Simulation summary

Experiment gives Tl (P63/mmc) a shear modulus of 2.67 GPa, a Young's modulus of 7.9 GPa (hcp, 298 K), a Poisson's ratio of 0.45 (polycrystal, 295 K), a C11 of 40.8 GPa (single crystal, 300 K), a C12 of 35.4 GPa (alpha, hcp, single crystal, 295 K, adiabatic) and a C13 of 29.9 GPa (α-Tl, hcp). With BEEF-vdW, we obtain for alpha-elemental thallium an orientation-averaged shear modulus G of 5.44 GPa, an orientation-averaged Young's modulus of 15.1 GPa, an isotropic transverse contraction ratio of 0.389, a C11 of 27.6 GPa, a C12 of 20.6 GPa and a C13 of 16.9 GPa.